First-principles data

compound  space group  system  theory  remark  highest Γ-point phonon frequency [1/cm]  expt.
TiO$_2$  Pna2$_1$, #33  uniaxial strain ∥ [010]: -2%  r²SCAN  without LO-TO splitting  1011  unstrained TiO2 (P42/mnm): highest zone-centre phonon = 828 cm⁻¹ (300 K, polarised Raman)